Computed values

According to PBEsol, Co$_5$CuS$_8$ (#216) (+1% (111) biaxial strain, out-of-plane dimension fixed) has a mean density of states in a window of roughly ±0.4 eV centred on E$_F$ of 0.574 states/eV per atom, an energy difference ΔE with respect to the unstrained lattice of 2.602 meV/atom and an average in-plane stress (tensile positive) of 2.996 GPa.
At the LDA level, AlRuCo (#216) shows an avg. Fermi velocity v$_F$ of 2.103 10⁵ m/s and a largest single-site spin moment (m$_{max}$) of 1.437 μ_B.
According to GLLB-SC, Sn$_2$Zn$_2$P$_3$As (#5) (under biaxial strain of +2% in the (010) plane) has a conduction-band effective mass of 0.07 mₑ.
At the PW91 level, LiC (Immm) (-2.4% biaxial strain in the (001) plane) shows a calculated minimum direct band gap of 3.287 eV.
According to PBEsol, Sn$_3$Sb (#47) has a volume of 28.1 Å^3/atom.
At the PBEsol level, rock-salt GeS (#225) shows a volume of 19.0 Å^3/atom. When GeS (Pnma) is measured, the volume is 20.48 Å³/atom (diffraction).
According to PBEsol, HfWTi3C5 (R3m) (+3% uniaxial strain along [0001]) has an a of 3.066 angstrom, a cell length c of 39.00 angstrom, a calculated density of 8.881 g/cm³, a mean nearest-neighbour (NN) spacing of 2.182 angstrom, a shortest C nearest-neighbour distance of 2.167 angstrom and a longest C–neighbour distance in the first coordination sphere of 2.288 angstrom.
According to rev-vdW-DF2, MoSSe (#187) (ε = +3% along [11$\bar{2}$0], all other strain components zero) has a mean nearest-neighbour (NN) spacing of 2.473 angstrom, a shortest S nearest-neighbour distance of 2.423 angstrom and a longest S–neighbour distance in the first coordination sphere of 2.445 angstrom.
According to MACE-MPA-0 (machine-learned potential), Cu$_3$InO$_2$ (#51) has a volume of 15.5 Å^3/atom.
According to r2SCAN, Hf$_3$N$_2$O$_3$ (#63) (ε = -2.25% along [100], all other strain components zero) has a m$_h$* (harmonic average over directions) of 0.891 mₑ, an energy difference ΔE with respect to the unstrained lattice of 7.652 meV/atom and an axial stress under uniaxial loading (tensile positive) of -7.981 GPa.
According to PBE, InAuSSe (#160) has a volume of 21.4 Å^3/atom.
According to LDA, ordered CdSe$_{0.5}$Te$_{0.5}$ (#115) has a bulk modulus K of 54 GPa.
According to PBE, SiTeO$_4$ (#65) (remark: doubtful) has a calculated electronic band gap of 0.32 eV.
At the PET-OMat-S (machine-learned potential) level, Mg2AuIn (Pmm2) (+2% biaxial strain in the (010) plane, other dimensions held) shows an energy difference ΔE with respect to the unstrained lattice of 5.264 meV/atom and an average in-plane stress (tensile positive) of 1.886 GPa.
According to PET-OMAD-S (machine-learned potential), Sn2CdSe3 (P-3m1) has a Voigt–Reuss–Hill shear modulus of 20.22 GPa, a Young's modulus E in the Hill approximation of 54.13 GPa, a single-crystal elastic constant C11 of 80.48 GPa, a single-crystal elastic constant C12 of 40.17 GPa, a single-crystal elastic constant C13 of 46.92 GPa and a single-crystal elastic constant C33 of 74.90 GPa.
At the PBEsol level, WZrTe$_8$ (#89) (under biaxial strain of +3.6% in the (001) plane) (remark: doubtful) shows a mean density of states in a window of roughly ±0.2 eV centred on E$_F$ of 0.354 states/eV per atom.